{"formula": "NbYN2", "sg": "P63/mmc, No. 194", "xc": "HSE", "E_form [eV atom⁻¹]": -1.57}
{"formula": "TiHg2Se2S2", "sg": "Fmm2, No. 42", "xc": "r²SCAN", "mass density [g/cm3]": 5.806, "⟨dNN⟩ [Å]": 2.398, "lattice parameter a [Å]": 8.230, "cell parameter along the b axis [Å]": 8.542, "lattice parameter c [Å]": 10.92, "average Hg-site bond length (4 nearest neighbors) [Å]": 2.617}
{"formula": "CaLaAgS3", "sg": "P21/m", "xc": "rSCAN", "remark": "doubtful", "mh* (harmonic average over directions) [mₑ]": 1.102}
{"formula": "PtBa2H4", "sg": "I4/mmm, No. 139", "xc": "mBEEF", "mean atomic volume [Å³ per atom]": 18.2}
{"formula": "Ca2SrBaSb2O", "sg": "I4mm, No. 107", "xc": "BLYP", "mean atomic volume [Å³ per atom]": 30.9}
{"formula": "Ti3HfN4Br4", "sg": "Pm, No. 6", "xc": "rVV10", "E_form [eV atom⁻¹]": -1.58}
{"formula": "LuAlCO", "sg": "P63mc", "xc": "r²SCAN", "minimum optical phonon frequency ω_min at the Γ point (imaginary modes negative) [cm^-1]": 75.64, "average κL at room temperature [W/(m·K)]": 21.66, "lattice thermal conductivity κ⊥ (normal to c) at room temperature [W/(m·K)]": 23.23, "direction-averaged lattice contribution to the thermal conductivity at room temperature with every element isotopically pure [W/(m·K)]": 21.68}
{"formula": "Cu2MgCa3", "sg": "P4/mmm, No. 123", "xc": "LDA", "mean atomic volume [Å³ per atom]": 23.5}
{"formula": "TiWS2Se2", "sg": "P-3m1", "case": "at 6 GPa", "xc": "r2SCAN+D3(BJ)+SOC", "density of states N(E) averaged over approximately EF ± 0.2 eV [states/eV per atom]": 0.311}
{"formula": "InSn", "sg": "P21/m", "xc": "GGA-PBEsol", "lattice parameter a [Å]": 3.479, "cell parameter along the b axis [Å]": 4.452, "lattice parameter c [Å]": 6.742, "mass density [g/cm3]": 7.436, "⟨dNN⟩ [Å]": 3.236, "conventional unit cell angle β [°]": 92.71}
{"formula": "AcLuTe3", "sg": "Cmcm", "xc": "HSE", "mass density [g/cm3]": 7.580, "⟨dNN⟩ [Å]": 3.060, "lattice parameter a [Å]": 4.430, "cell parameter along the b axis [Å]": 14.22, "lattice parameter c [Å]": 10.91, "mean interatomic distance between tellurium and its 2 nearest neighbouring atoms [Å]": 3.020}
{"formula": "AgGaTe2", "sg": "C2", "observed": "AgGaTe2 (I-42d): volume = 29.51 Å³/atom (diffraction)", "xc": "optB88-vdW", "mean atomic volume [Å³ per atom]": 32.4}